orthorhombic Ru₂IrCo₃Ni₂ (Pmmm), under biaxial strain of +1.5% in the (001) plane by PBEsol+DMFT -> highest long-lived on-site d-electron moment in the paramagnetic (PM) phase 0.949 μB, largest equal-time local magnetic moment of any d shell 1.670 μB, quasiparticle mass enhancement 1.975
Co3Pt2Si5 (C2/m) by DFT-LDA -> average DOS within approximately ±0.2 eV of the Fermi level 0.451 states/eV per atom
trigonal In₄Al₂P₃As₃ (P3m1) by GAM -> polycrystalline shear wave velocity 2.800 km s⁻¹, Debye temperature from elastic constants 311.2 K
monoclinic C₂H₁₂Tl₂N₂ (P2₁/c) by rVV10 -> calculated smallest direct gap 3.372 eV
rhombohedral NiPbH₆ (R3̄m), +2.4% equibiaxial strain in (101̄0), other strain components zero by TPSSh -> calculated smallest direct gap 3.168 eV
orthorhombic CoCuAl₂ (Imm2) by MACE-MPA-0 (machine-learned potential) -> bulk modulus K 128 GPa
orthorhombic Y₂NiPdAs₂ (Pmc2₁), -0.8% uniaxial strain parallel to [010] by PET-OMAD-S (machine-learned potential) -> total energy per atom referenced to zero strain 0.500 meV atom⁻¹, σ (uniaxial, tension positive) -1.098 GPa
CoRh (Pnma) by r²SCAN+rVV10 (remark: doubtful: it includes the strain energy of another functional's geometry) -> E_f 0.0 eV/atom
trigonal HgGe₃C₂ (P3m1), in the unit cell of PbGe₃C₂ by HSE06 hybrid DFT -> calculated E_gap 0.0 eV
N-Nb2O5 (C2/m), -1% biaxial strain in the (001) plane by r2SCAN meta-GGA -> electron band mass 0.71 m_e [experiment: unstrained Nb2O5 (phase not stated): electron mass = 3 m_e (density-of-states)]
Sn2OF2 (P42/nmc) by WC (remark: doubtful: it includes the strain energy of another functional's geometry) -> E_f -1.8 eV/atom
tetragonal ordered Si₀.₂₅Ge₀.₇₅ (P4̄m2) by PET-OMat-S (machine-learned potential) -> volume per atom 23 Å³ per atom
tetragonal TiVO₄ (I4̄m2), under biaxial strain of -0.75% in the (001) plane by r2SCAN meta-GGA -> magnetic moment 0.2 Bohr magnetons per atom
monoclinic Sr₃Ca₃HfO₈ (C2/m), +1% uniaxial strain parallel to [001] by HSE06 hybrid DFT -> unit cell dimension a 9.886 Å, b-axis lattice constant 9.832 Å, length of lattice vector c 6.973 Å, ρ 4.754 g/cm^3, mean distance to the closest neighbouring atom 2.289 Å, smallest first-neighbour distance of hafnium 2.089 Å
La2NiPdZn (Imm2) by OFR2 -> average DOS within approximately ±0.2 eV of the Fermi level 0.798 states/eV per atom
tetragonal Co₄AgRu₅ (P4/mmm), +2% uniaxial strain parallel to [100] by SevenNet-0 (machine-learned potential) -> volume per atom 13 Å³ per atom
tetragonal Rb₅CuO₂Te (P4/mmm) by SevenNet-0 (machine-learned potential) -> stiffness matrix element C44 6.86 GPa, Poisson's ratio (Hill) 0.313, aggregate compressional wave velocity VP 3.055 km s⁻¹, polycrystalline shear wave velocity 1.593 km s⁻¹, Debye temperature from elastic constants 163.9 K
Ni3In (P63/mmc) by GGA-PBEsol -> volume per atom 13 Å³ per atom
rock-salt titanium carbide (Fm3̄m), -0.5% uniaxial strain parallel to [110] by PET-OMAD-S (machine-learned potential) -> total energy per atom referenced to zero strain 0.305 meV atom⁻¹, σ (uniaxial, tension positive) -1.906 GPa
InAlS3 (Pm-3m) by DFT-LDA (remark: doubtful: it includes the strain energy of another functional's geometry) -> E_f -0.3 eV/atom
tetragonal YCuSi (P4/nmm), at p = 3 GPa by optB88-vdW -> volume per atom 18 Å³ per atom [experiment: YCuSi (P63/mmc) at ambient pressure: volume = 18.49 Å³/atom (diffraction)]
In2Ga2SSe5 (P-3m1) by BEEF-vdW (remark: without LO-TO splitting) -> highest-frequency Γ mode without LO–TO splitting 235 cm⁻¹
YbPdAs (P-62m), at 4 GPa by r2SCAN meta-GGA (remark: doubtful: the pseudopotential, basis or grid may have caused an error) -> unit cell dimension a 6.741 Å, length of lattice vector c 4.148 Å, ρ 10.81 g/cm^3, mean distance to the closest neighbouring atom 2.696 Å, smallest first-neighbour distance of palladium 2.614 Å, longest Pd–neighbour distance in the first coordination sphere 3.231 Å [experiment: YbPdAs (hexagonal ZrNiAl-type, P-62m) at ambient pressure: a = 6.963, c = 3.917 Å (4 K, powder neutron diffraction)]
rhombohedral MgInAsSe (R3m) by GGA-PBEsol -> volume per atom 27 Å³ per atom